vdW-DF run on rhombohedral NbCsCl6 (R-3m, #166), Nb-site W, 1 out of 4 finished: theoretical widest band gap in the vicinity of the Fermi level = 1.689 eV, theoretical HOMO-LUMO gap = 0.000 eV
evGW0@r2SCAN run on half-Heusler PdZrGe, Pd-site Ni, 1 out of 16 finished: theoretical widest band gap in the vicinity of the Fermi level = 1.035 eV, theoretical HOMO-LUMO gap = 1.035 eV
HSE06 run on wolframite-type TaGaO4 (P2/c, #13), Ta-site Ir, 1 out of 4 finished: theoretical widest band gap in the vicinity of the Fermi level = 1.803 eV, theoretical HOMO-LUMO gap = 1.286 eV, net spin magnetic moment per cell = 2 μB, largest local magnetic moment (spin contribution) = 0.996 μB; vs measured: undoped TaGaO4 (P2/c): band gap = 4.61 eV (powder, diffuse reflectance)
HSE06 run on monoclinic TiSi7C8 (Cm, #8) finished: theoretical widest band gap in the vicinity of the Fermi level = 2.508 eV, theoretical HOMO-LUMO gap = 2.508 eV
HSE06 run on SiS, neutral Si vacancy in a sheet, calculated in a cell of 48 atoms finished: theoretical widest band gap in the vicinity of the Fermi level = 1.143 eV, theoretical HOMO-LUMO gap = 1.143 eV
RS-DDH run on triclinic TiYLaO5 (P1, #1), neutral Ti-on-La antisite, calculated in a cell of 32 atoms finished: theoretical widest band gap in the vicinity of the Fermi level = 3.193 eV, theoretical HOMO-LUMO gap = 2.251 eV, net spin magnetic moment per cell = 1 μB, largest local magnetic moment (spin contribution) = 0.703 μB
HISS run on monoclinic ordered In0.5Ga0.5S0.125Se0.875 (Cm, #8), neutral In vacancy (site 2 of 4), calculated in a cell of 48 atoms finished: theoretical widest band gap in the vicinity of the Fermi level = 1.036 eV, theoretical HOMO-LUMO gap = 0.000 eV, largest local magnetic moment (spin contribution) = 0.278 μB
HSE06 run on trigonal AlGa2PAs2 (P3m1, #156) finished: theoretical widest band gap in the vicinity of the Fermi level = 1.929 eV, theoretical HOMO-LUMO gap = 1.929 eV
LC-ωPBE run on monoclinic Al2InSc3N6 (Pm, #6) finished: theoretical widest band gap in the vicinity of the Fermi level = 7.206 eV, theoretical HOMO-LUMO gap = 7.206 eV
HSE06 run on trigonal MoTiSTe3 (P3m1, #156) (remark: doubtful) finished: theoretical widest band gap in the vicinity of the Fermi level = 0.444 eV, theoretical HOMO-LUMO gap = 0.444 eV
BLYP run on monoclinic AgMgCl3 (P2_1/m, #11), neutral Ag vacancy, calculated in a cell of 40 atoms (remark: doubtful: the moment doesn't fit the electron count, so bands are partly filled on this k-mesh) finished: theoretical widest band gap in the vicinity of the Fermi level = 2.994 eV, theoretical HOMO-LUMO gap = 0.000 eV
r2SCAN run on triclinic NaTePO5 (P-1, #2), O-site F (site 5 of 5), 1 out of 20 finished: theoretical widest band gap in the vicinity of the Fermi level = 1.908 eV, theoretical HOMO-LUMO gap = 0.896 eV; vs measured: undoped NaTePO5 (P-1): band gap = 3.83 eV (powder, 298 K, UV-vis-NIR diffuse reflectance)